[r2SCAN+rVV10] CuLi₄Cl₃ in Pm3̄m: calculated bandgap energy = 2.95 eV
[r2SCAN+rVV10] KSnCl₃ (potassium trichlorostannate) in R3c: ρ = 2.87 g/cm^3, decomposition energy (negative if stable) = 26 meV atom⁻¹, cohesive energy = 3.31 eV/atom
[r2SCAN+D4] RhTe₆Cl₃ in R3̄c: smallest separation ΔE_min to the next band for near-edge hole states = 0.00 eV, lowest hole effective mass in any crystal direction = 0.59 m₀, maximum eigenvalue of the hole effective-mass tensor = 0.87 m₀, splitting between the top two valence bands at the VBM = 0.00 eV, energy of the lowest opposite-spin conduction state above the conduction band minimum = 0.00 eV, mean effective mass m* of the heavier charge carrier = 1.11 m₀
[DFT-r2SCAN] Ti₂MgCaO₆ in P4₂/nmc: volume = 10.5 Å3/atom
[DD-r2SCANH with spin-orbit coupling] BiPSeS₃ in P1̄: calculated bandgap energy = 2.43 eV
[linear response in PBEsol] RhCaN in P4₂/mmc: λ = 0.65
[DFT-HSE06] HgK₂I₄ in P4̄m2: formation energy = -1.06 eV/atom [measured: HgK2I4 (phase not stated): formation enthalpy = -775 kJ/mol]
[linear response in PBEsol] Zn₂Ba in P6/mmm: λ = 0.63
[DFT-HSE06] WTiK₂O₆ in Fm3̄m: calculated direct band gap = 2.58 eV
[DD-r2SCANH with spin-orbit coupling] monoclinic TaBiBa₂O₆: calculated bandgap energy = 3.49 eV [measured: TaBiBa2O6 (R-3): band gap = 3.2 eV (film, 40 nm, optical absorption)]
[DFT-PBEsol] Cu₂GeS₄ in P3̄m1: magnetic moment = 0.00 μ_B/atom
[DFT-r2SCAN] Sn₂Ca in Cmcm: formation energy = -0.43 eV/atom
[DFT-HSE06] Bi₂CsClF₆ in P3̄m1: calculated bandgap energy = 5.87 eV
[r2SCAN+rVV10] CsHgI2Br in Pmm2: formation energy = -1.00 eV/atom
[r2SCAN, from the optical spectrum] AuIr2S4 in P2/m: intraband plasma frequency = 2.05 eV
[r2SCAN+D4] CdBiAsBr₂ in P3m1: formation energy = -0.60 eV/atom
[PET-OMAD, Reuss's bound at 300 K, on a structure that the potential relaxed and DFT didn't] Rh₂BaSi₂ in I4/mmm: MLIP-predicted bulk modulus (Reuss average) at room temperature = 62.5 GPa
[DFT-HSE06] SrGaGeH in P3m1: calculated direct band gap = 1.24 eV, ρ = 4.98 g/cm^3, decomposition energy (negative if stable) = -53 meV atom⁻¹
[DFT-r2SCAN] zinc blende silicon phosphide: ρ = 2.67 g/cm^3, decomposition energy (negative if stable) = 425 meV atom⁻¹, cohesive energy = 3.78 eV/atom, electronic DOS g(E_F) = 0.79 per eV per atom [measured: SiP (Cmc21): density = 2.4 g/cm³ (powder)]
[DFT-r2SCAN] Sn₂BaO₃ in R3̄m: electron density-of-states effective mass = 0.71 m₀, electron effective mass in the lightest direction = 0.37 m₀, heaviest principal electron mass = 0.58 m₀, CB to CB+1 separation ΔE at the CBM k-point = 0.00 eV, m*_DOS,h = 0.20 m₀, lowest hole effective mass in any crystal direction = 0.13 m₀
[DFT-r2SCAN] AlCd₂Li₂ in R3̄m: spectral bandwidth of optical hyperbolicity = 0.00 eV, metric chroma (C*) = 2, lightness in CIE L*a*b* colour space = 84, a* (CIE 1976 L*a*b*) = 2, b* = 0.00, minimum principal-axis plasma energy ħω_p,min = 5.33 eV
[r2SCAN with independent particles and HSE06's gap, where absorption reaches 1 per μm] CdBaO₂ in Cmcm (remark: by direct transitions alone, 0.80 eV above the indirect gap): threshold energy hν for an absorption coefficient of 1 per micron = 3.16 eV
[DFT-r2SCAN] Ga₃Co₂ in P3̄m1: volume = 13.5 Å3/atom
[r2SCAN+rVV10, averaged at 300 K] Y4N2S3 in P-3m1: direction-averaged hole mass = 1.37 m₀